compound & space group & case & theory & remark & result & observed \\
\hline
AuNaCs$_{2}$Cl$_{6}$ & I4/mmm & +2.4% biaxial strain parallel to (110) & PBE+D3(BJ) & - & atomic volume 32.0 A^3/atom & - \\
LuYO$_{3}$ & P3m1 & -3% biaxial strain parallel to (0001) & DFT (r2SCAN) & doubtful & electron effective mass 0.62 m_e & - \\
wurtzite gallium mononitride & - & +1.2% axial strain in the [1$\bar{1}$00] direction & GFN1-xTB (tight binding) & - & atomic volume 13.0 A^3/atom & unstrained GaN (P63mc): volume = 11.52 Å³/atom (diffraction) \\
VTiGe$_{2}$Si$_{2}$ & C2 & +3.6% shear, axes [010] and [100] & DFT (r2SCAN) & - & DOS within ~0.2 eV of E$_{F}$ 0.340 states/eV per atom; strain energy E$_{s}$ 6.458 meV per atom; shearing stress 4.053 GPa & - \\
lutetium orthoaluminate & R$\bar{3}$ & using the ScAlO$_{3}$ cell parameters & DFT (LDA) & - & mean nearest-neighbor separation 1.886 Å; mean distance d$_{avg}$ of the 6 nearest atoms from the Lu site 2.159 Å & - \\
gray As & R-3m & +2.4% uniaxial strain along [1-100] & DFT (LDA) & - & atomic volume 20.7 A^3/atom & unstrained As (R-3m): volume = 21.52 Å³/atom (299 K, diffraction) \\
SnSi$_{5}$Ge$_{6}$ & Pm & -0.8% axial strain in the [100] direction & DFT (PBE) & - & directional harmonic mean hole mass ⟨1/m$_{h}$*⟩⁻¹ 0.107 m_e; strain energy E$_{s}$ 0.636 meV per atom; σ (uniaxial, tension positive) -1.015 GPa & - \\
yttrium sesquioxide & P2$_{1}$/m & +0.75% biaxial strain parallel to (010) & DFT (r2SCAN) & - & maximum distance from O to its first-shell neighbors 2.724 Å; (010) out-of-plane strain -0.399 % & - \\
CoFeO$_{2}$ & P3m1 & -1.5% axial strain in the [0001] direction & MACE-MPA-0 (machine-learned potential) & - & strain energy E$_{s}$ 1.659 meV per atom; σ (uniaxial, tension positive) -3.267 GPa & - \\
Ge5Si11 & Pm & - & GFN1-xTB (tight binding) & - & directional harmonic mean hole mass ⟨1/m$_{h}$*⟩⁻¹ 0.237 m_e & - \\
VTa$_{3}$Ti$_{4}$C$_{8}$ & C2/m & -2.4% axial strain in the [001] direction & PET-OMAD-S (machine-learned potential) & - & atomic volume 10.0 A^3/atom & - \\
4H-zinc monosulfide & P6$_{3}$mc & +1.5% biaxial strain parallel to (0001) & PET-MAD-S 1.6 (machine-learned potential) & - & strain energy E$_{s}$ 4.114 meV per atom; average in-plane stress (tensile positive) 2.205 GPa & - \\
TaTiSi$_{4}$ & F222 & -3% biaxial strain parallel to (001) & SevenNet-l3i5 (machine-learned potential) & - & strain energy E$_{s}$ 23.49 meV per atom; average in-plane stress (tensile positive) -8.977 GPa & - \\
thortveitite-type indium digermanate & C2/m & - & DFT (LDA) & doubtful & directional harmonic mean hole mass ⟨1/m$_{h}$*⟩⁻¹ 1.269 m_e & - \\
HfNiO$_{3}$ & R$\bar{3}$ & - & DFT (r2SCAN) & - & maximum spin magnetic moment on a single atom 1.671 μ_B & - \\
ordered Ge$_{0.7}$Si$_{0.3}$ & R3m & - & GFN1-xTB (tight binding) & without LO-TO splitting & highest optical phonon frequency at Γ 377 1/cm & - \\
rhombohedral lanthanum iron oxide & - & (0001)-plane biaxial strain: -4.5%, cell clamped out of plane & DFT (PBE) & - & mean nearest-neighbor separation 2.025 Å; minimum first-shell coordination distance d$_{min}$ of La 2.359 Å; maximum distance from La to its first-shell neighbors 2.359 Å & - \\
Ge$_{3}$CdS$_{2}$Te$_{2}$ & P4/mmm & - & PET-MAD-S 1.6 (machine-learned potential) & without LO-TO splitting & highest optical phonon frequency at Γ 203 1/cm & - \\
Ru2PtNi & P4/mmm & -1.2% uniaxial strain along [100] & DFT (PBEsol) & - & atomic volume 13.1 A^3/atom & - \\
PbTiSr$_{2}$O$_{6}$ & P4/mmm & at 2.5 GPa & DFT (PBEsol) & - & a-axis length 5.693 Å; c-axis length 4.062 Å; mass density 6.638 g cm⁻³; mean nearest-neighbor separation 2.138 Å; minimum first-shell coordination distance d$_{min}$ of Pb 2.031 Å; maximum distance from Pb to its first-shell neighbors 2.106 Å & - \\
ordered In$_{0.5}$Ga$_{0.5}$N & R$\bar{3}$m & at 8 GPa & optB88-vdW & - & atomic volume 11.2 A^3/atom & - \\
Ga$_{2}$Pt$_{2}$Y & I4/mmm & -1.5% biaxial strain parallel to (110) & DFT (PBE) & - & (110) out-of-plane strain 3.136 % & - \\
tetragonal strontium titanium trioxide & I4/mcm & - & AM05+U & - & computed band gap 2.28 eV & band gap = 3.26 eV (perovskite, single crystal, 3 K, optical absorption) \\
Zr$_{3}$CN$_{2}$ & Immm & +2% strain along [001], no Poisson relaxation & DFT (LDA) & - & DOS within ~0.2 eV of E$_{F}$ 0.290 states/eV per atom & - \\
HfTa3O8 & Cmmm & - & SevenNet-l3i5 (machine-learned potential) & - & VRH shear modulus G 31.93 GPa; VRH Young's modulus 91.86 GPa & - \\
Bi$_{2}$SbS$_{3}$ & P$\bar{3}$m1 & using the Bi$_{2}$SbSe$_{3}$ cell parameters & DFT (r2SCAN) & - & mean nearest-neighbor separation 3.019 Å; mean distance d$_{avg}$ of the 6 nearest atoms from the S site 3.036 Å & - \\
ordered CuGa$_{0.5}$Al$_{0.5}$O$_{2}$ & P2/m & - & GW (G0W0@PBE) & - & computed band gap 2.40 eV & CuGa0.5Al0.5O2 (alloy, R-3m): band gap = 2.84 eV (optical absorption) \\
VNbO4 & Cmmm & spins ferromagnetic & DFT (PBEsol) & - & a-axis length 6.569 Å; unit-cell parameter b 6.663 Å; c-axis length 2.949 Å; mass density 5.347 g cm⁻³; mean nearest-neighbor separation 1.969 Å & - \\
hydrophilite (calcium dichloride) & - & - & SevenNet-0 (machine-learned potential) & - & wavenumber of the lowest-lying optical phonon at the Brillouin zone centre (negative if imaginary) 22.06 1/cm & - \\
Fe$_{3}$LaSi$_{2}$ & P6/mmm & +1.2% biaxial strain parallel to (0001) & DFT (PBE) & - & a-axis length 5.368 Å; c-axis length 3.665 Å; mass density 6.585 g cm⁻³; mean nearest-neighbor separation 2.516 Å; minimum first-shell coordination distance d$_{min}$ of La 3.099 Å; maximum distance from La to its first-shell neighbors 3.250 Å & - \\
silicon(IV) oxide & Fd$\bar{3}$m & - & B3LYP & - & computed band gap 7.33 eV & SiO2 (phase not stated): band gap = 9.0 eV (300 K) \\
zincblende mercury(II) sulfide & - & - & DFT (PBEsol) & - & bulk modulus 61 GPa & HgS (P3221): bulk modulus = 19.4 GPa (powder, high-pressure X-ray diffraction to 20 GPa) \\